Computed values

| formula | space group | system | functional | remark | result | measured |
|---|---|---|---|---|---|---|
| Ba3CaS4 | Cmmm | - | mBEEF | - | calculated Eg^dir 2.946 eV | - |
| orthorhombic WP2 | - | +2% biaxial strain in the (100) plane, other dimensions held | PBEsol | without LO-TO splitting | highest phonon wavenumber at q = 0 (without LO–TO splitting) 503 cm⁻¹ | unstrained WP2 (Cmc21): highest zone-centre phonon = 550 cm⁻¹ (single crystal, Raman scattering) |
| CuPt-type PdAg | - | - | optB88-vdW | - | atomic volume 16.3 Å3/atom | - |
| Ta9Sn2Pb | C2/m | -3.6% biaxial strain in the (100) plane | PET-OMAD-S (machine-learned potential) | - | atomic volume 18.2 Å3/atom | - |
| NaInS2 | I-42d | - | PBEsol | - | C13 28.80 GPa; C33 24.37 GPa; C44 16.24 GPa; Poisson's ratio from the Hill-averaged bulk and shear moduli 0.360; aggregate compressional wave velocity VP 3.548 km s⁻¹; polycrystalline transverse sound velocity 1.660 km s⁻¹ | - |
| SrMnCoP2 | I-4m2 | - | r2SCAN | - | atomic volume 16.5 Å3/atom | - |
| PtSSe | R-3m | +1.8% shear strain between [1-100] and [0001] | r²SCAN+D3(BJ) | - | lowest zone-centre optic mode frequency (negative when imaginary) 30.15 cm⁻¹ | - |
| Pd4Ga | Cmmm | on the lattice of Pd4Si | r²SCAN+rVV10 | - | DOS near EF (about ±0.2 eV) 0.470 states/eV per atom | - |